First-principles data

Task: estimate the r²SCAN result for rhombohedral ordered In0.2Ga0.8As0.4Sb0.6 [R3m].
Answer: average volume per atom 28 Å³ per atom

Task: estimate the GGA-PBEsol result for tetragonal B5N2P2As [I-4m2] (ε_[001] = -1%, uniaxial) (remark: doubtful: the gap is so narrow that the bands may be crossed or inverted).
Answer: calculated electronic band gap 0.1 eV

Task: estimate the rSCAN result for ScTi2PtN [I4/mcm] (remark: doubtful: the average over energy may be far from the value at the Fermi level itself, and can even change the other way).
Answer: DOS near E_F (about ±0.2 eV) 0.380 states/eV per atom

Q: What does GGA-PBEsol give for orthorhombic MgNb2O6 (magnesium metaniobate) [Amm2] (in the MgV2O6 lattice)?
A: The calculated minimum direct energy gap is 3.199 eV.
When unstrained MgNb2O6 (Pbcn) is measured, the optical gap is 4.2 eV (single crystal, 15 K, optical absorption edge).